{"formula": "NbBrCl₄", "sg": "No. 2", "case": "(3̄22) surface plane", "xc": "r2SCAN+rVV10", "surface energy [J/m2]": 0.1}
{"formula": "Lu₆MnIn₅O₁₈", "sg": "No. 8", "xc": "r2SCANh", "remark": "the magnetic order is undecided", "net magnetic moment [μB/atom]": 0.1}
{"formula": "Ag₂HgGeTe₂S₂", "sg": "No. 5", "xc": "r2SCAN", "shear modulus [GPa]": 14, "Young's modulus [GPa]": 39}
{"formula": "SrV₂O₅", "sg": "No. 59", "xc": "HSE06", "net magnetic moment [μB/atom]": 0.0}
{"formula": "Bi₆MoO₁₂", "sg": "No. 148", "case": "interstitial magnesium", "xc": "the study of a defect (r2SCAN, against HSE06's band edges, with one trapped carrier's self-interaction removed)", "defect's formation energy in mid-gap, under the growth that favours it [eV]": 0.03, "interstitial's formation energy in mid-gap, from its element [eV]": -3.77}
{"formula": "NaSrHfNbO₆", "sg": "No. 216", "case": "(210) surface plane", "xc": "r2SCAN", "surface energy [J/m2]": 1.4}
{"formula": "Pd₄Al₃", "sg": "No. 148", "xc": "r2SCAN", "density [g/cm³]": 8.40, "energy above competing phases [meV/atom]": 51, "cohesive energy [eV/atom]": 4.72, "states at Fermi level [per eV per atom]": 0.35}
{"formula": "Nb₇Zn₆", "sg": "No. 166", "xc": "r2SCAN", "density [g/cm³]": 8.35, "energy above competing phases [meV/atom]": 45, "cohesive energy [eV/atom]": 4.27, "states at Fermi level [per eV per atom]": 0.39}
{"formula": "Ca₂LaIr", "sg": "No. 62", "case": "(010) surface plane", "xc": "r2SCAN+rVV10", "surface energy [J/m2]": 0.7}
{"formula": "LuGa(BO₃)₂", "sg": "No. 148", "xc": "r2SCAN", "shear modulus [GPa]": 88, "Young's modulus [GPa]": 228}
{"formula": "alpha-quartz BeF2", "sg": "P3121", "xc": "r2SCAN+rVV10", "density [g/cm³]": 2.49, "energy above competing phases [meV/atom]": -1910, "cohesive energy [eV/atom]": 5.41, "measured": "BeF2 (amorphous, glass): density 1.99 g/cm³; BeF2 (phase not stated): cohesive energy 359.4 kcal/mol (experimental atomization energy per formula unit)"}
{"formula": "SrBi₂O₆", "sg": "No. 162", "xc": "r2SCAN", "volume [Å³/atom]": 16, "measured": "volume 15.77 Å³/atom (diffraction)"}
{"formula": "Zr₃Si₂", "sg": "No. 127", "case": "(100) surface plane", "xc": "r2SCAN", "work function [eV]": 3.6}
{"formula": "Cu6ZnAl3", "sg": "P21/m", "case": "(10-4) surface", "xc": "r2SCAN", "work function [eV]": 4.4}
{"formula": "ordered CdSnSb₁.₅P₀.₅", "sg": "No. 5", "xc": "r2SCAN+rVV10", "energy of the cheapest swap of two unlike atoms [eV]": 0.63}
{"formula": "CaRu₂Al₂B", "sg": "No. 123", "xc": "r2SCAN", "formation energy [eV/atom]": -0.5}
{"formula": "chalcopyrite copper indium telluride", "case": "(110) surface plane, atoms: as cut", "xc": "r2SCAN+rVV10", "semilocal ionisation energy [eV]": 4.69, "semilocal electron affinity [eV]": 4.05}
{"formula": "Zn(NH3)CO3", "sg": "Pna21", "xc": "QSGW", "calculated band gap [eV]": 9.0}
{"formula": "Y₅SnTe₅", "sg": "No. 12", "case": "(001) surface plane", "xc": "r2SCAN+rVV10", "surface energy [J/m2]": 0.7}
{"formula": "Bi2Ge2S5", "sg": "P-3m1", "case": "neutral S vacancy", "xc": "HSE06+D3", "change of the net moment by a vacancy [μB]": 0.00}
{"formula": "In₇Te₁₀", "sg": "No. 155", "case": "interstitial chlorine", "xc": "the study of a defect (r2SCAN+rVV10, against HSE06's band edges)", "defect's formation energy in mid-gap, under the growth that favours it [eV]": 0.99, "interstitial's formation energy in mid-gap, from its element [eV]": -0.74}
{"formula": "BaSbTe₃", "sg": "No. 19", "xc": "HSE06", "calculated least direct gap [eV]": 0.84, "calculated band gap with spin-orbit coupling [eV]": 0.55}
{"formula": "Dy3Sc2Se7", "sg": "C2/m", "xc": "r2SCAN", "density [g/cm³]": 6.48, "energy above competing phases [meV/atom]": 21, "states at Fermi level [per eV per atom]": 0.14}
{"formula": "Sc3SbTe2", "sg": "R-3m", "case": "pair: Sb Te", "xc": "a learned potential", "cost of the cheapest exchange of two atoms by a learned potential, in cells that it relaxed and DFT didn't [eV]": 0.07, "height of the lowest other order in the smallest cells, or in any if it lies clearly below the crystal, by a learned potential, in cells that it relaxed and DFT didn't [meV per atom]": 25}